Crystal	Space group	Case	Theory	Remark	Result	lab value
CoZrNb2O8	P2	-	PBE+U	-	calculated gap between filled and empty bands at the mesh's k-points, which can be wider than the band gap (0 if under 0.1 eV) 2.55 eV	-
Te4Se5	P1	-	mBJ	-	calculated band gap 0.26 eV	-
ZrSiO4	I41/amd	-4.5% uniaxial strain along [110]	PBE	-	energy relative to the unstrained cell 10.88 meV/atom; uniaxial stress, positive in tension -6.665 GPa	-
ordered K0.5Rb0.5AuO2	Amm2	-3% biaxial strain in the (001) plane	PBEsol	-	lattice constant c 12.32 Å; density 6.095 g/cm³; mean distance to the nearest neighbour 2.193 Å; shortest distance from Rb to its first shell of neighbours 2.728 Å; longest distance from Rb to its first shell of neighbours 2.856 Å; strain normal to the (001) plane 2.437 %	-
ordered Mg0.5Cd0.5Te	P4/mmm	-0.5% uniaxial strain along [001]	revPBE	-	density of states within about 0.2 eV of the Fermi level 0.222 states/eV per atom; mean Fermi velocity 4.328 10⁵ m/s	-
TiVO4	Pmmm	-	r²SCAN	-	magnetic moment 0.17 μB/atom	-
HfWO4	Pc	+3% uniaxial strain along [001], other dimensions held	PBEsol	-	mean distance to the nearest neighbour 2.053 Å; shortest distance from W to its first shell of neighbours 1.983 Å; longest distance from W to its first shell of neighbours 2.193 Å	-
ordered Sn0.25Si0.75O2	C2/m	-	vdW-DF-C09	-	electron effective mass 0.36 m_e	-
δ-WN	P-6m2	-	PBE	without LO-TO splitting	highest zone-center phonon 454 cm-1	-
Hf2TiN3	C2/c	-	PBE	-	density of states within about 0.4 eV of the Fermi level 0.379 states/eV per atom; energy relative to the Immm order -0.656 meV/atom	-
Ag3In	P-3m1	+1.2% biaxial strain in the (0001) plane	r²SCAN	-	lowest optical phonon at the zone centre (negative if imaginary) 47.19 cm⁻¹	-
YInN2	I4_1/amd	-	MACE-MPA-0+D3(BJ) (machine-learned potential)	-	lowest optical phonon at the zone centre (negative if imaginary) 113.1 cm⁻¹	-
Ga2SeS	P-6m2	+1% uniaxial strain along [1-100]	GLLB-SC	-	hole mass (harmonic mean over directions) 0.357 m_e	-
ordered CGe2.5Si2.5	P3m1	-	PBEsol	-	density of states within about 0.4 eV of the Fermi level 0.135 states/eV per atom	-
ordered Ge0.5Si2Sn0.5C2	Imm2	-	GFN1-xTB (tight binding)	-	volume 13.2 Å³/atom	-
MgSnCSe	R3m	-2.4% uniaxial strain along [11-20], other dimensions held	MACE-MPA-0 (machine-learned potential)	without LO-TO splitting	highest zone-center phonon 587 cm-1	-
ordered GaTe0.5Se0.5	P-3m1	-1% biaxial strain in the (0001) plane	PBE+D3	-	calculated smallest direct gap 0.564 eV	GaTe0.5Se0.5 (alloy, monoclinic, C2/m): band gap 1.8 eV (nanostructure, photoluminescence)
alpha-quartz SiO2	P3_121	-	PW91	-	electron effective mass 0.65 m_e	SiO2 (amorphous): electron mass 0.5 m_e (film, tunnelling effective mass, thermally grown thin oxide, Fowler-Nordheim tunnelling)
Ba3SrO2I4	Cm	-	HSE06@PBE	-	calculated smallest direct gap 4.473 eV	-
cubic WO3	-	-	PBE+rVV10L	without LO-TO splitting	highest zone-center phonon 569 cm-1	-
Ni3S2	R32	-	TPSS	-	formation energy -0.29 eV/atom	formation enthalpy -203 kJ/mol (trigonal, 298 K)
ZrTiV4Si12	P2	-	LAK	-	density of states within about 0.4 eV of the Fermi level 0.323 states/eV per atom	-
ScGa2N3	Cm	-	PET-MAD-S 1.6 (machine-learned potential)	-	formation energy -1.04 eV/atom	-
HfSiO4	P-6m2	+1% biaxial strain in the (10-10) plane	SevenNet-0 (machine-learned potential)	-	energy relative to the unstrained cell 1.659 meV/atom; mean in-plane stress, positive in tension 1.148 GPa	-